Q: What does DFT (PBEsol) give for InGe (space group I-4m2)?
A: The density ρ is 7.039 g/cc, the average nearest-neighbor distance ⟨dNN⟩ is 2.822 Å, the a is 5.444 Å, the cell parameter along the c axis is 2.984 Å and the avg. NN distance at the In site (6 neighbors) is 2.876 Å.

Task: estimate the DFT (PBEsol) result for ZrHf2O6 (space group C222).
Answer: density ρ 4.084 g/cc, average nearest-neighbor distance ⟨dNN⟩ 1.939 Å, a 6.135 Å, cell length b 10.68 Å, cell parameter along the c axis 6.751 Å and avg. NN distance at the Hf site (4 neighbors) 1.936 Å

Q: What does DFT (PBE) give for HfTi3C4 (space group P-43m)?
A: The density ρ is 5.524 g/cc, the average nearest-neighbor distance ⟨dNN⟩ is 2.070 Å, the a is 4.810 Å and the avg. NN distance at the Ti site (4 neighbors) is 2.056 Å.

Q: What does DFT (PBE) give for HfS2 (space group Pa-3)?
A: The density ρ is 6.484 g/cc, the average nearest-neighbor distance ⟨dNN⟩ is 2.572 Å, the a is 6.287 Å and the avg. NN distance at the Hf site (6 neighbors) is 2.572 Å.
Measurements on HfS2 (P-3m1) find a density of 6.03 g/cm³.

Q: What does r2SCAN meta-GGA give for Ba3SnTi2O9 (space group P4/mmm)?
A: The density ρ is 6.441 g/cc, the average nearest-neighbor distance ⟨dNN⟩ is 2.166 Å, the a is 4.050 Å, the cell parameter along the c axis is 12.11 Å and the avg. NN distance at the Sn site (6 neighbors) is 2.053 Å.

Q: What does DFT-LDA give for double perovskite strontium nickel tungstate (space group I4/m)?
A: The density ρ is 7.311 g/cc, the average nearest-neighbor distance ⟨dNN⟩ is 2.050 Å, the a is 5.456 Å, the cell parameter along the c axis is 7.839 Å and the avg. NN distance at the Ni site (6 neighbors) is 1.993 Å.
Experiment gives it a = 5.564, c = 7.902 Å (292 K, powder XRD). Experiment gives Sr2NiWO6 (tetragonal double perovskite, I4/m) a density of 6.97 g/cm³ (powder, nanostructure, 292 K, X-ray density, nanocrystalline, 49 nm crystallites, XRD Rietveld refinement).

Task: estimate the DFT-LDA result for WSiGeO6 (space group P2).
Answer: density ρ 4.521 g/cc, average nearest-neighbor distance ⟨dNN⟩ 1.685 Å, a 4.537 Å, cell length b 6.412 Å, cell parameter along the c axis 5.164 Å and lattice angle β of the conventional cell 111.5 °

Task: estimate the DFT (PBEsol) result for rock-salt indium mononitride (space group Fm-3m).
Answer: density ρ 8.563 g/cc, average nearest-neighbor distance ⟨dNN⟩ 2.320 Å, a 4.640 Å and avg. NN distance at the In site (6 neighbors) 2.320 Å
In the lab, InN (wurtzite, P63mc) shows a density of 6810 kg/m³ (300 K).